At the PBE level, WC-type MoP (at a pressure of 2.5 GPa) shows a near-Fermi-level density of states (DOS, window half-width ≈ 0.2 eV) of 0.371 states/eV per atom and a mean Fermi velocity ⟨v_F⟩ of 6.520 10⁵ m/s.
At the PBEsol level, B2 ScRu (uniaxially strained by -3% along [110]) shows a near-Fermi-level density of states (DOS, window half-width ≈ 0.2 eV) of 0.886 states/eV per atom, a mean Fermi velocity ⟨v_F⟩ of 5.254 10⁵ m/s, an energy relative to the unstrained structure of 6.972 meV atom⁻¹ and a uniaxial stress (tension positive) of -4.624 GPa.
According to LDA, hexagonal Ag2O (space group P-3m1, no. 164) (+3% equibiaxial strain in (0001)) has a near-Fermi-level density of states (DOS, window half-width ≈ 0.2 eV) of 0.566 states/eV per atom, a mean Fermi velocity ⟨v_F⟩ of 4.274 10⁵ m/s, an energy relative to the unstrained structure of 5.897 meV atom⁻¹ and a half-trace of the in-plane stress tensor (compression negative) of 2.308 GPa.
According to PBE+D3(BJ), TaPtSe4 (space group P2/m) (on the lattice of TaPtS4) has a near-Fermi-level density of states (DOS, window half-width ≈ 0.2 eV) of 0.619 states/eV per atom.
According to PBEsol, PbRuO3 (space group Pm-3m, no. 221) has a near-Fermi-level density of states (DOS, window half-width ≈ 0.2 eV) of 0.648 states/eV per atom, a spin polarization near E_F of -0.35 % and a largest local magnetic moment (spin contribution) of 0.831 Bohr magnetons.
At the PBEsol level, WMo (space group R-3m, no. 166) shows a near-Fermi-level density of states (DOS, window half-width ≈ 0.2 eV) of 0.802 states/eV per atom.
At the RPBE level, CrFeHgZn (space group P4mm, no. 99) (at a pressure of 4 GPa) (remark: not the ground state; doubtful: it relaxed to a cell whose proportions differ from the given one's by over 8%) shows a near-Fermi-level density of states (DOS, window half-width ≈ 0.2 eV) of 0.626 states/eV per atom, a mean Fermi velocity ⟨v_F⟩ of 2.996 10⁵ m/s, a spin polarization near E_F of -37.98 % and a largest local magnetic moment (spin contribution) of 3.398 Bohr magnetons.
According to GFN1-xTB (tight binding), CSi2 (space group P-3m1) (+1.5% uniaxial strain along [11-20]) has a near-Fermi-level density of states (DOS, window half-width ≈ 0.2 eV) of 0.146 states/eV per atom, an energy relative to the unstrained structure of 1.622 meV atom⁻¹ and a uniaxial stress (tension positive) of 2.614 GPa.
At the optB88-vdW level, Cu2ZnGeTe4 (space group I-42m, no. 121) (remark: doubtful) shows a near-Fermi-level density of states (DOS, window half-width ≈ 0.2 eV) of 0.077 states/eV per atom.
According to PBE, CsTiSSe (space group Pmm2) has a near-Fermi-level density of states (DOS, window half-width ≈ 0.2 eV) of 0.616 states/eV per atom, a mean Fermi velocity ⟨v_F⟩ of 1.155 10⁵ m/s, a spin polarization near E_F of 99.81 % and a largest local magnetic moment (spin contribution) of 0.992 Bohr magnetons.
When NbN (Fm-3m) is measured, the shear modulus is 165 GPa (Voigt average of elastic constants measured by neutron scattering), the Young's modulus is 360 GPa (cubic, 298 K) and the Poisson's ratio is 0.26 (sound velocity). At the r2SCAN level, NbN (space group Fm-3m) shows a near-Fermi-level density of states (DOS, window half-width ≈ 0.2 eV) of 0.439 states/eV per atom, a mean Fermi velocity ⟨v_F⟩ of 8.755 10⁵ m/s, a G_Hill of 135.3 GPa, a modulus of elasticity (Hill average) of 356.6 GPa, a total energy with respect to the WC structure type of 223.3 meV atom⁻¹ and a ν_VRH of 0.317.
At the LDA level, NbMoS3Se (space group P3m1) (+2.4% biaxial strain in the (0001) plane) shows a near-Fermi-level density of states (DOS, window half-width ≈ 0.2 eV) of 0.469 states/eV per atom.